Formula	Space group	System	Functional	Calculated band gap [eV]	expt.
Mg2Ca2AsS2Cl	Imm2	-	r2SCAN+D3(BJ)	2.21	-
Al2Au2SSe3	C2	-	N12-SX	2.67	-
ZnRh2Nb	P4/mmm	-	r2SCAN	0.00	-
VNbIn2O8	P2	-	r2SCAN0	4.53	-
TaBiSnBaO6	Cm	-	evGW0@PBEsol	3.58	-
SnGe3S4	Pm	-	GW (G0W0 from HSE06)	1.60	Ge0.75Sn0.25S (Pnma): band gap = 1.4 eV (nanostructure, diffuse reflectance)
MgBeCu2F8	P-1	-	HISS	6.08	-
PtNi	R-3m	-	PBEsol+SOC	0.00	Pt0.5Ni0.5 (alloy, disordered fcc, Fm-3m): band gap = 0 eV (a metal, no gap)
CaAuAg	Imm2	-	HSE03	0.00	-
Li2CuPS4	I-4	-	HSEsol	3.27	-
Sr2AgIn3	Cm	-	HSE06	0.00	-
1T-MnSe2	P-3m1	under biaxial strain of +2.25% in the (0001) plane, other dimensions fixed	r2SCAN+rVV10	0.00	-
ZrMgLi2Se4	P2/m	-	SCAN0	2.24	-
zinc-blende BP	-	uniaxial [110] strain of +1%	PBEsol	1.00	unstrained BP (zinc blende, F-43m): band gap = 1.97 eV (single crystal, 298 K, indirect, electroluminescence)
Sn3TeS2Se3	P3m1	-	LDA	0.00	-
Al2Ga3N4P	Cm	(010) biaxial strain, ε = +2%	HISS	1.50	-